According to r²SCAN, tetragonal PbMgNa$_{2}$ (space group P4/nmm, no. 129) has an average volume per atom of 25.3 A^3/atom. Experiment gives PbMgNa2 (P63/mmc) a volume of 28.75 Å³/atom (293 K, diffraction).

At the r²SCAN level, monoclinic AlOs$_{3}$Tc$_{4}$ (space group C2/m, no. 12) shows an average volume per atom of 14.0 A^3/atom.

According to BEEF-vdW, MnPtO4 (space group I41md) has an average volume per atom of 10.5 A^3/atom.

According to r2SCAN+rVV10, monoclinic TaSnCu$_{2}$Te$_{5}$ (space group C2/c, no. 15) has an average volume per atom of 28.9 A^3/atom.

According to r²SCAN, rhombohedral RhAl$_{3}$O$_{6}$ (space group R3, no. 146) has an average volume per atom of 9.0 A^3/atom.

According to r2SCAN+U, orthorhombic Cu$_{2}$Lu$_{2}$O$_{5}$ (space group Pna2$_{1}$, no. 33) has an average volume per atom of 12.5 A^3/atom. In experiments on it, the volume is 12.50 Å³/atom (diffraction).

According to r²SCAN, Y6Ni2Ag (space group Immm) has an average volume per atom of 24.9 A^3/atom.

At the r2SCAN+rVV10 level, AcSbS3 (space group P21/c) shows an average volume per atom of 25.0 A^3/atom.

At the r²SCAN level, trigonal InCuO (space group P3, no. 143) shows an average volume per atom of 13.8 A^3/atom.

At the r2SCAN+U+rVV10 level, CrTiF8 (space group P-1) shows an average volume per atom of 12.4 A^3/atom.

At the r²SCAN level, perovskite CrInO$_{3}$ shows an average volume per atom of 10.5 A^3/atom.

At the r²SCAN level, monoclinic Zn$_{5}$La$_{4}$P (space group P2/m, no. 10) shows an average volume per atom of 24.6 A^3/atom.

At the r2SCAN+rVV10 level, BiGeSe3 (space group R-3) (no spin) shows an average volume per atom of 27.8 A^3/atom.

According to r2SCAN+rVV10, trigonal CuC$_{5}$ (space group P$\bar{3}$m1, no. 164) has an average volume per atom of 9.2 A^3/atom.

According to r²SCAN, tetragonal Pt$_{2}$FeW (space group I4/mmm, no. 139) has an average volume per atom of 14.4 A^3/atom.

According to r²SCAN, rhombohedral BeNi$_{3}$Fe$_{5}$Ti$_{3}$Sc$_{12}$ (space group R3m, no. 160) has an average volume per atom of 17.5 A^3/atom.

According to r2SCAN+rVV10, Fe2ZrS7 (space group Amm2) has an average volume per atom of 21.8 A^3/atom.

According to r2SCAN+rVV10, triclinic SiAs$_{2}$Se$_{7}$ (space group P1, no. 1) has an average volume per atom of 29.1 A^3/atom.

According to r²SCAN, tetragonal ZnCu$_{2}$CaO$_{4}$ (space group P4$_{2}$/mmc, no. 131) has an average volume per atom of 10.9 A^3/atom.

At the r²SCAN level, Hf3In2Ga (space group Cmmm) shows an average volume per atom of 20.3 A^3/atom.

According to r2SCAN+rVV10, monoclinic WRuO$_{5}$ (space group Cc, no. 9) has an average volume per atom of 11.3 A^3/atom.

According to r²SCAN, tetragonal Sc$_{2}$Si (space group P4/mbm, no. 127) has an average volume per atom of 21.5 A^3/atom.

At the r2SCAN+rVV10 level, monoclinic HfBiYO$_{5}$ (space group P2$_{1}$/c, no. 14) shows an average volume per atom of 14.1 A^3/atom.

According to r²SCAN, orthorhombic Mn$_{2}$MoC$_{2}$ (space group Cmcm, no. 63) has an average volume per atom of 10.4 A^3/atom.